Computed values

When Bi2TiO5 (Cmc21) is calculated with HSE06, the calculated band gap is 3.87 eV.
When SnGe2O6 (P42/mnm, no. 136) is calculated with HSE06, the calculated band gap is 3.30 eV.
When TaMn11Ga3Sn (Pm-3m) is calculated with r²SCAN, the calculated band gap is 0.00 eV.
When Na4AgAu (I422, no. 97) is calculated with r²SCAN, the calculated band gap is 0.00 eV.
We ran r²SCAN on Tc3Ni (I4/mmm, no. 139) and found that its calculated band gap is 0.00 eV.
We ran r2SCAN+U on Bi4Ti3O12 (I-43d) and found that its calculated band gap is 4.26 eV. When Bi4Ti3O12 (phase not stated) is measured, the band gap is 3.1 eV.
When BaAl4SnTe8 (C2, no. 5) is calculated with HSE06, the calculated band gap is 2.26 eV.
We ran HSE06 on Ca2PO3N (Pnma, no. 62) and found that its calculated band gap is 5.48 eV.
We ran r2SCAN+rVV10 on Sr2PaP3 (C2/m, no. 12) and found that its calculated band gap is 1.13 eV.
We ran HSE06 on distrontium silicate (Pna21, no. 33) and found that its calculated band gap is 6.22 eV.
We ran r²SCAN on Ru4Nb10O7 (P4/mmm) and found that its calculated band gap is 0.00 eV.
We ran HSE06 on HgTe2 (P3221, no. 154) and found that its calculated band gap is 1.40 eV.
We ran r2SCAN+rVV10 on ordered Ga0.5Al0.5N (Pmn21, no. 31) and found that its calculated band gap is 3.45 eV.
We ran r²SCAN on Sc3Rh4In (Im-3m) and found that its calculated band gap is 0.00 eV.
When TlAlGeO4 (Pna21, no. 33) is calculated with HSE06, the calculated band gap is 5.06 eV.
When MoGeAs (Pnma) is calculated with HSE06, the calculated band gap is 0.00 eV.
When Tm3O4F (C2/m, no. 12) is calculated with HSE06 (remark: 4f levels left out), the calculated band gap is 5.97 eV.
We ran HSE06 on KAuS (C2/m, no. 12) and found that its calculated band gap is 2.59 eV.
When Zn2W3O8 (P63mc) is calculated with HSE06, the calculated band gap is 3.05 eV.
We ran r2SCAN+rVV10 on NiGeS (Pca21, no. 29) and found that its calculated band gap is 0.18 eV.
When Li2CaSiTe4 (I-42m, no. 121) is calculated with HSE06, the calculated band gap is 1.12 eV.
We ran G0W0 with spin-orbit coupling on ZnGa2GeN4 (I-42m, no. 121) and found that its calculated band gap is 3.23 eV. As measured, ZnGa2GeN4 (alloy, P63mc) has a band gap of 3.02 eV.
We ran HSE06 on Hg3TeO6 (Ia-3d) and found that its calculated band gap is 2.14 eV.
We ran r²SCAN on KBa3VAs4 (P-43n, no. 218) and found that its calculated band gap is 0.98 eV.